Calculated properties

Compound & Space group & System & measured & Theory & Remark & Result \\
\hline
AgInSTe & I212121 & - & - & TASK & - & computed minimum direct band gap 1.309 eV \\
Pt$_{4}$Sn & No. 87 & - & - & PET-MAD-S 1.6 (machine-learned potential) & - & cell volume per atom 16 Å³ per atom \\
ScSb & No. 194 & pressure: 0.5 GPa & ScSb (Fm-3m) at ambient pressure: volume = 25.05 Å³/atom (diffraction) & N12 & - & cell volume per atom 24 Å³ per atom \\
In$_{4}$As$_{2}$NP & No. 8 & +1% uniaxial strain parallel to [001] & - & r²SCAN & without LO-TO splitting & highest optical phonon frequency at Γ 454 cm⁻¹ \\
NiPSe$_{3}$ & No. 12 & (001) biaxial strain, ε$_{∥}$ = +3.6%, ε$_{⊥}$ = 0 & - & HSE06 & not the ground state & largest single-site spin moment (m$_{max}$) 1.529 μB \\
Ga$_{2}$Al$_{2}$AsN$_{3}$ & No. 156 & - & - & WC & - & DOS within ~0.2 eV of E$_{F}$ 0.157 states/eV per atom \\
KRhS$_{2}$ & No. 164 & - & - & PBEsol+DMFT & - & maximum PM-phase persistent d-shell moment 0.000 μB; largest instantaneous d-shell moment m$_{inst}$ 1.160 μB \\
LiRuO$_{3}$ & No. 11 & - & - & r²SCAN & - & computed band-gap energy 0.0 eV \\